{"formula": "LaN3Sc2", "sg": "P3", "xc": "r²SCAN", "volume [Å³/atom]": 14.0}
{"formula": "CoLiPd2", "sg": "P-6m2", "xc": "r²SCAN", "volume [Å³/atom]": 13.7}
{"formula": "TiTa3C", "sg": "P21/m", "xc": "r²SCAN", "volume [Å³/atom]": 15.2}
{"formula": "cotunnite-type manganese(II) fluoride", "sg": "Pnma", "xc": "r2SCAN+U", "volume [Å³/atom]": 10.8, "measured": "MnF2 (P42/mnm): volume = 13.10 Å³/atom (diffraction)"}
{"formula": "In2S5Si", "sg": "P-1", "xc": "r2SCAN+rVV10", "volume [Å³/atom]": 23.3}
{"formula": "I2Y", "sg": "I4/mmm", "xc": "r²SCAN", "volume [Å³/atom]": 35.0}
{"formula": "AgSiZr2", "sg": "P2/m", "xc": "r²SCAN", "volume [Å³/atom]": 18.9}
{"formula": "Sc2Te5W", "sg": "C2/m", "xc": "r2SCAN+rVV10", "volume [Å³/atom]": 28.4}